Calculated properties

Crystal; Symmetry; System; Theory; Remark; Result; experimental value
SnI2; R-3m; -; RPA@r2SCAN; -; heat of formation -0.67 eV/atom; SnI2 (C2/m): formation enthalpy = -143.5 kJ/mol (298 K)
Ti₃AsN; No. 194; -; hybrid DFT (HSE06); doubtful: it includes the strain energy of another functional's geometry; heat of formation -0.96 eV/atom; -
nickel stannate; No. 148; -; B3LYP; -; net spin moment 0.40 μB/atom; -
RbLaO2; P63/mmc; -; DFT (r2SCAN); -; "ρ 5.388 g/cm3; average nearest-neighbor distance ⟨d_NN⟩ 2.597 angstrom; lattice parameter a 3.732 angstrom; c-axis length 13.10 angstrom; ⟨d⟩ from the Rb site to its 6 NNs 2.994 angstrom"; -
nadorite (PbSbO₂Cl); -; -; MACE-MPA-0 (machine-learned potential); -; heat of formation -1.46 eV/atom; -
Cs₂Li₂SnO₄; No. 12; -; DFT (r2SCAN); -; ⟨d⟩ from the Cs site to its 18 NNs 3.322 angstrom; -
K₂BaTa₂O₇; No. 139; -; hybrid DFT (HSE06); -; "lattice parameter a 4.007 angstrom; c-axis length 22.02 angstrom; ρ 6.474 g/cm3; average nearest-neighbor distance ⟨d_NN⟩ 2.157 angstrom; shortest O–neighbor distance in the first coordination shell 1.836 angstrom; longest O bond length in the first coordination shell 2.167 angstrom"; -
Ta₂V₂CN; No. 6; -; PET-OMAD-S (machine-learned potential); -; "Hill-averaged shear modulus G_H 95.63 GPa; modulus of elasticity (Hill average) 252.9 GPa; Poisson's ratio ν_H in the Hill approximation 0.322; longitudinal acoustic velocity (polycrystalline average) 5.668 km/s; transverse acoustic velocity v_T in polycrystalline form 2.902 km/s; θ_D^el 423.5 K"; -
ordered AlP₀.₅Sb₀.₅; No. 160; -4.5% biaxial strain in the (10-10) plane; hybrid DFT (HSE06); -; calculated energy band gap 0.47 eV; -
MgPb₄S₄Se; No. 12; -; DFT (r2SCAN); -; electron effective mass m* 0.24 m_0; -
LiBeAs; P63/mmc; -; hybrid DFT (HSE06); -; calculated energy band gap 1.99 eV; -
Ti₆RuAlC₄; No. 187; -; SCAN+rVV10; -; N(E) within ~0.4 eV of E_F 0.370 states/eV per atom; -
GaClBrI; No. 11; -; rVV10; -; V/N 34.1 Å^3/atom; -
Fe₃Zn; No. 221; -; hybrid DFT (HSE06); -; softest optical mode frequency at q = 0 (negative if unstable) 171.0 cm⁻¹; -
Ti2RuZn; P4/mmm; -; rMS-RPBEl; -; V/N 15.0 Å^3/atom; -
CsLiPdO2; C2/m; -; DFT-PBEsol; -; ⟨d⟩ from the Li site to its 4 NNs 2.019 angstrom; -
Li₂HgSiSe₂Te₂; No. 42; +2.4% shear strain between [010] and [100]; hybrid DFT (HSE06); -; calculated energy band gap 1.36 eV; -
ordered AgGaS₁.₅Te₀.₅; No. 5; -0.75% biaxial strain in the (010) plane; hybrid DFT (HSE06); without LO-TO splitting; highest phonon wavenumber at q = 0 (without LO–TO splitting) 350 cm⁻¹; -
CuAlS2; P-4m2; -; DFT-PBEsol; -; V/N 18.0 Å^3/atom; CuAlS2 (I-42d): volume = 18.57 Å³/atom (diffraction)
Rb₂LuAgCl₆; No. 225; -; DFT (r2SCAN); without LO-TO splitting; highest phonon wavenumber at q = 0 (without LO–TO splitting) 310 cm⁻¹; -
BaNi₂Cd; No. 166; -; hybrid DFT (HSE06); without LO-TO splitting; highest phonon wavenumber at q = 0 (without LO–TO splitting) 204 cm⁻¹; -
RhIn₂; No. 225; -; HISS; -; softest optical mode frequency at q = 0 (negative if unstable) 146.2 cm⁻¹; -
Ra₄SO₃; No. 12; -; DFT (r2SCAN); -; "ρ 7.441 g/cm3; average nearest-neighbor distance ⟨d_NN⟩ 2.813 angstrom; lattice parameter a 15.44 angstrom; lattice parameter b 3.926 angstrom; c-axis length 7.740 angstrom; ∠(a, c) of the conventional cell 110.6 deg"; -
Cu₃Al; No. 25; -; hybrid DFT (HSE06); -; "N(E) within ~0.2 eV of E_F 0.240 states/eV per atom; Fermi-surface average of v_F 10.07 10⁵ m/s"; -
BaSrHgAs₂; No. 36; -; DFT (r2SCAN); -; V/N 30.5 Å^3/atom; -
RbCeS2; R-3m; -1.2% uniaxial strain along [1-100]; DFT (r2SCAN); -; "maximum spin magnetic moment on a single atom 0.996 μB; strain energy 0.872 meV atom⁻¹; axial stress under uniaxial loading (tensile positive) -0.766 GPa"; -
Ag₂Sn₃; No. 164; -; vdW-DF2; -; "C33 36.54 GPa; C44 1.89 GPa; Poisson's ratio ν_H in the Hill approximation 0.474; longitudinal acoustic velocity (polycrystalline average) 2.298 km/s; transverse acoustic velocity v_T in polycrystalline form 0.510 km/s; θ_D^el 56.35 K"; -
ordered Ta₀.₅Nb₀.₅W₃; No. 123; -; DFT-PBEsol; -; bulk resistivity at room temperature 4.9 uOhm cm; -
ordered SnSe₀.₇₅S₀.₂₅; No. 8; -; PET-MAD-S 1.6 (machine-learned potential); doubtful: it includes the strain energy of another functional's geometry; formation energy referenced to the P21/m phases of SnS and SnSe 2.63 meV atom⁻¹; -
ordered Mg₀.₄Zn₀.₄Cd₀.₂S; No. 8; -; PET-OMAD-S+D3(BJ) (machine-learned potential); -; "Hill-averaged shear modulus G_H 21.38 GPa; modulus of elasticity (Hill average) 58.06 GPa; maximum phonon frequency at Γ (simulation cell) 377.7 cm⁻¹; formation energy referenced to the Imm2 phases of Mg₂Zn₃S₅ and Mg₂Cd₃S₅ 2.994 meV atom⁻¹; Poisson's ratio ν_H in the Hill approximation 0.358; longitudinal acoustic velocity (polycrystalline average) 5.189 km/s"; -
MgPd₂; No. 227; -; optB86b-vdW; -; heat of formation -0.39 eV/atom; -
CsYZnSe3; Cmcm; -; DFT-PBEsol; -; "mean electronic dielectric constant ε_∞ 5.693; polarization-averaged long-wavelength refractive index 2.386"; -